Calculated properties

1. Mg2TiS4 (Cmm2): HSE06 magnetic moment 0.0 Bohr magnetons per atom
2. LiI·H<sub>2</sub>O (Pmma, #51): r2SCAN+rVV10 formation energy from the elements -1.2 eV/atom [measured: LiH2IO (Pm-3m): formation enthalpy -590.5 kJ/mol (powder, 298.15 K, National Bureau of Standards evaluation of thermochemical measurements)]
3. Cs2KSbF6 (R3m): r2SCAN formation energy from the elements -2.8 eV/atom
4. ReO<sub>2</sub>F (Imma, #74), wavelength: 633, thickness: 10: r2SCAN lowest plasma energy E<sub>p</sub> over electric-field directions 3.49 eV, optical transmission window width above the lowest-energy plasmon 0.46 eV, R at 633 nm 66 %, negative of the ratio of the real to the imaginary part of the permittivity at 633 nm 1.46, L* 85, a* value -3